orthorhombic Ba4TiRuO8 (barium titanium ruthenium oxide) (No. 65), uniaxial [010] strain of -1% / hybrid DFT (HSE06) / magnetic moment per atom: 0.14 μB/atom
tetragonal Ni12AlP3 (nickel aluminum phosphide) (No. 123), P = 6 GPa / DFT (r2SCAN) / volumetric strain: -2.526 %
rhombohedral ScIn2Al2N5 (scandium indium aluminum nitride) (No. 160), R3m ordering, 30% unlike pairs / PET-OMat-S (machine-learned potential) / relative energy taking the R3m atomic ordering with 20% unlike-species pairs as zero: -4.270 meV/atom
rhombohedral VMo5ZrN7 (vanadium molybdenum zirconium nitride) (No. 160) / r2SCAN+rVV10 (remark: doubtful) / DOS near E_F (about ±0.4 eV): 0.529 states/eV per atom / electron spin polarization in an energy window around E_F: 1.00 % / highest spin magnetic moment among all atomic sites: 1.521 Bohr magnetons
tetragonal Pb3Cd2S5 (lead cadmium sulfide) (No. 139), biaxially strained by +0.75% in the (100) plane / DFT (r2SCAN) / harmonic mean of the directional hole effective masses: 0.260 m_0 / elastic strain energy: 0.955 meV/atom / average in-plane stress (tensile positive): 0.822 GPa
La2YIn3Te6 (C2/m) / SCAN / theoretical energy gap: 0.60 eV
trigonal NbReSTe3 (No. 156) / RPA@r2SCAN / formation energy: -0.28 eV atom⁻¹
InGa3BAs5 (R3m) / DFT (PBEsol) / atomic volume: 21.9 Å³ per atom
HfAu5Zn4 (P4/mmm), +2% biaxial strain in the (001) plane, other dimensions held / DFT (PBEsol) / DOS near E_F (about ±0.2 eV): 0.399 states/eV per atom / average in-plane stress (tensile positive): 5.233 GPa
orthorhombic KCNS, uniaxial [100] strain of +1% / DFT-LDA / atomic volume: 18.6 Å³ per atom [lab value: unstrained KCNS (Pbcm): volume 20.93 Å³/atom (diffraction)]
tetragonal BaCaMnO4 (barium calcium manganese oxide) (No. 107) / hybrid DFT (HSE06) / magnetic moment per atom: 0.00 μB/atom
rhombohedral LiGaMn2O6 (lithium gallium manganese oxide) (No. 146), ferromagnetic / DFT (r2SCAN) / average electron effective mass: 1.02 m_0
Ta4ZnSnC2 (P-6m2) / mBEEF / theoretical energy gap: 0.00 eV
orthorhombic Cl (No. 61), P = 8 GPa / HSE06+BSE / lowest direct exciton binding energy: 0.995 eV
Hf3S5Te (P31m) / rev-vdW-DF2 / wavenumber of the lowest-lying optical phonon at the Brillouin zone centre (negative if imaginary): 56.46 cm-1
triclinic C9H11NO3 (No. 1) / rVV10 / atomic volume: 9.0 Å³ per atom [lab value: volume 9.32 Å³/atom (173 K, diffraction)]
Nb4Ru5Al (P4/mmm) / SCAN / theoretical energy gap: 0.00 eV
Be3HgSe4 (P-43m) / PBE0 / theoretical energy gap: 3.30 eV
V4CrMn (P4/mmm), +2.4% biaxial strain in the (100) plane, other dimensions held / hybrid DFT (HSE06) / DOS near E_F (about ±0.2 eV): 0.546 states/eV per atom
AlB2-type CrB2 (No. 191) / DFT (PBEsol) (remark: doubtful) / polycrystalline transverse sound velocity: 5.063 km/s / Debye temperature from elastic constants: 860.4 K [lab value: Debye temperature 690 K (calorimetric, corrected for antiferromagnetic magnon contribution, low-temperature heat capacity)]
hexagonal CsAcTe2 (cesium actinium telluride) (No. 194) / hybrid DFT (HSE06) / atomic volume: 46.3 Å³ per atom
orthorhombic InGa4P2As3 (No. 44), biaxially strained by -1.5% in the (001) plane / TASK / theoretical energy gap: 1.70 eV
cubic Sr-Zr-Ir-Al compound SrZrIrAl (No. 216) / hybrid DFT (HSE06) / theoretical smallest valence-to-conduction band gap at the same k-point: 1.590 eV / harmonic mean of the directional hole effective masses: 0.347 m_0
orthorhombic CS2 (No. 60) / PBEsol+D3 / harmonic mean of the directional hole effective masses: 1.542 m_0
monoclinic Sc2Si2O7 (No. 14) / HSE06+BSE / lowest direct exciton binding energy: 1.430 eV / lowest bright exciton energy: 5.400 eV / n(589 nm) with excitonic effects: 1.838 [lab value: Sc2Si2O7 (thortveitite, C2/m): refractive index 1.809 (single crystal, at 589 nm, greatest principal value)]
orthorhombic Ca2MgTe3 (calcium magnesium telluride) (No. 71) / DFT-LDA (remark: doubtful) / average electron effective mass: 0.33 m_0
monoclinic CrMoN2 (chromium molybdenum nitride) (No. 8) / DFT (PBEsol) / mass per unit volume: 7.962 g/cm^3 / mean NN distance: 2.079 angstrom / cell parameter a: 4.897 angstrom / lattice constant b: 2.876 angstrom / c-axis lattice parameter: 5.454 angstrom / angle β between the conventional lattice vectors a and c: 107.1 °
orthorhombic Sc2NbSbO8 (No. 65) / DFT (PBEsol) / formation energy: -2.77 eV atom⁻¹
hexagonal VS2 (vanadium sulfide) (No. 186) / TPSS / DOS near E_F (about ±0.2 eV): 0.738 states/eV per atom
orthorhombic V-Mn-Ir compound V3MnIr4 (No. 65) / DFT (PBEsol) / theoretical energy gap: 0.00 eV
hexagonal Rh-Co-Ni compound Rh4Co5Ni (No. 187) / MS-B86bl / magnetic moment per atom: 1.14 μB/atom
Ba3SrTa2O9 (P-3m1) / HSE06+BSE / lowest direct exciton binding energy: 0.936 eV / lowest bright exciton energy: 4.370 eV / n(589 nm) with excitonic effects: 2.090